DFT results

Q: What does DFT (r2SCAN) give for rock-salt AlP [Fm-3m]?
A: The DOS near EF (about ±0.2 eV) is 0.281 states/eV per atom, the Fermi velocity averaged over the Fermi surface is 6.437 10⁵ m/s and the total energy per atom referenced to the zinc-blende (B3) structure is 372.6 meV per atom.

Measurements on AlTaO4 (Pbcn) find a volume of 10.06 Å³/atom (diffraction).
Task: estimate the DFT (PBE) result for AlTaO4 [C2/m] (P-1 order with 65% unlike pairs).
Answer: atomic volume 12.8 Å3/atom

Task: estimate the DFT (PBEsol) result for Sc2GaAlO6 [R3] (+1.5% biaxial strain in the (0001) plane) (remark: doubtful).
Answer: harmonic average of the effective mass of holes over crystal directions 1.121 m_e

Task: estimate the DFT (PBE) result for Co₆ScAs₄ [P6̄m2].
Answer: cell parameter a 6.791 Å and lattice constant c 3.590 Å

Task: estimate the MACE-MPA-0 (machine-learned potential) result for W₂Ta₃C₅ [R3̄m].
Answer: atomic volume 10.9 Å3/atom

As measured, HgS (P3221) has a volume of 23.55 Å³/atom (diffraction).
Q: What does PET-MAD-S 1.6+D3(BJ) (machine-learned potential) give for cinnabar (mercury sulfide) [P3₂21]?
A: The atomic volume is 23.9 Å3/atom.

Q: What does DFT (PBEsol) give for RbCsTeI₆ [F4̄3m]?
A: The D_calc is 4.753 g/cc, the mean nearest-neighbour distance is 3.187 Å, the cell parameter a is 11.57 Å and the mean Te-site bond distance (CN = 6) is 2.929 Å.

Task: estimate the PW91 result for vacancy-ordered double perovskite cesium hexachlorogermanate.
Answer: calculated lowest direct band-gap energy E_dir 2.153 eV

Q: What does DFT (PBEsol) give for Al2AsSb [R3m]?
A: The calculated lowest direct band-gap energy E_dir is 0.411 eV.

Q: What does DFT-LDA give for CdMgPI [P3m1] (-0.5% biaxial strain in the (0001) plane)?
A: The strain energy per atom is 0.554 meV per atom and the half-trace of the in-plane stress tensor (compression negative) is -0.559 GPa.

Task: estimate the vdW-DF result for ZnCdMg₆O₈ [C2/m].
Answer: harmonic average of the effective mass of holes over crystal directions 1.125 m_e

Q: What does LDA (VWN) give for Sn₂MoS₆ [C2/m]?
A: The DOS near EF (about ±0.2 eV) is 0.587 states/eV per atom and the maximum spin magnetic moment on a single atom is 0.000 μB.

Task: estimate the DFT (PBE) result for VZr₁₁O₂₄ [Pmm2] (+3% biaxial strain in the (001) plane) (remark: doubtful: the gap is so narrow that the bands may be inverted).
Answer: electron effective mass m* 3.02 m_e

Task: estimate the WC result for NbWC₂ [R3̄m].
Answer: DOS near EF (about ±0.2 eV) 0.424 states/eV per atom and Fermi velocity averaged over the Fermi surface 6.903 10⁵ m/s

Q: What does rSCAN give for Hf₃TaSi₃Ge [Pm] (on the lattice of TaTi3Si3Ge)?
A: The DOS near EF (about ±0.2 eV) is 0.417 states/eV per atom.

In experiments on ZrO2 (Fm-3m) at ambient pressure, the volume is 11.34 Å³/atom (diffraction).
Q: What does rigid-ion Morse (force field) give for cubic zirconium dioxide (at 5 GPa)?
A: The atomic volume is 10.8 Å3/atom.

Task: estimate the rev-vdW-DF2 result for AlBNSb [Pmm2].
Answer: atomic volume 16.4 Å3/atom

Q: What does PBE0@PBE give for Si₃GeO₈ [C2/m]?
A: The calculated energy gap is 6.78 eV.

Task: estimate the MACE-MPA-0 (machine-learned potential) result for Zn₂CuMgO₄ [Pm].
Answer: formation energy -1.59 eV per atom

Task: estimate the hybrid DFT (HSE06) result for cubic PZO.
Answer: calculated energy gap 3.50 eV

Task: estimate the DFT (PBEsol) result for MnCo [R3̄m] (+3.6% shear strain between [11-20] and [0001]).
Answer: mean nearest-neighbour distance 2.397 Å, minimum first-shell distance around Co 2.397 Å and maximum distance from Co to its first-shell neighbors 2.468 Å

Q: What does WC give for a sheet of NiO?
A: The DOS near EF (about ±0.2 eV) is 0.693 states/eV per atom, the electron spin polarization in an energy window around EF is -37.75 % and the maximum spin magnetic moment on a single atom is 0.847 μB.

Q: What does rev-vdW-DF2 give for 1T-hafnium diselenide [P3̄m1]?
A: The lowest Γ-point phonon frequency excluding acoustic modes (imaginary reported as negative) is 94.06 cm^-1.

Task: estimate the HSE06@PBE result for Hg₂P₃Cl [C2/c] (-0.8% uniaxial strain along [100]).
Answer: calculated energy gap 1.68 eV

Measurements on unstrained Se (hexagonal, P3121) find a band gap of 1.75 eV (approximate value, optical).
Q: What does hybrid DFT (HSE06) give for gray selenium (Se) (+2.25% shear strain between [1-100] and [0001])?
A: The calculated energy gap is 1.03 eV.

Q: What does DFT (PBEsol) give for SiGe [I-4m2]?
A: The θD from elastic constants is 447.3 K.

Q: What does rev-vdW-DF2 give for 1T-TiSe2 [P-3m1]?
A: The DOS near EF (about ±0.2 eV) is 0.309 states/eV per atom and the Fermi velocity averaged over the Fermi surface is 3.856 10⁵ m/s.

Q: What does DFT (PBE) give for RuZrN₂ [R3̄m] (+2% biaxial strain in the (0001) plane) (remark: without LO-TO splitting)?
A: The maximum zone-center phonon frequency (no LO-TO splitting) is 544 cm^-1.

Task: estimate the DFT (r2SCAN) result for Mo₄W₂NbHf [P4/mmm].
Answer: DOS near EF (about ±0.2 eV) 0.561 states/eV per atom

Q: What does DFT (PBE) give for Sr₂OI₂ [Ibam] (+1% biaxial strain in the (100) plane)?
A: The strain energy per atom is 0.695 meV per atom and the half-trace of the in-plane stress tensor (compression negative) is 0.334 GPa.

Q: What does PET-OMat-S (machine-learned potential) give for VTiGe₄ [F222] (+1% uniaxial strain along [010])?
A: The strain energy per atom is 0.935 meV per atom and the uniaxial normal stress (compression negative) is 1.917 GPa.

Task: estimate the DFT (r2SCAN) result for Ta₂ZrSi₂Ge [Cmmm] (at 15 GPa).
Answer: atomic volume 15.4 Å3/atom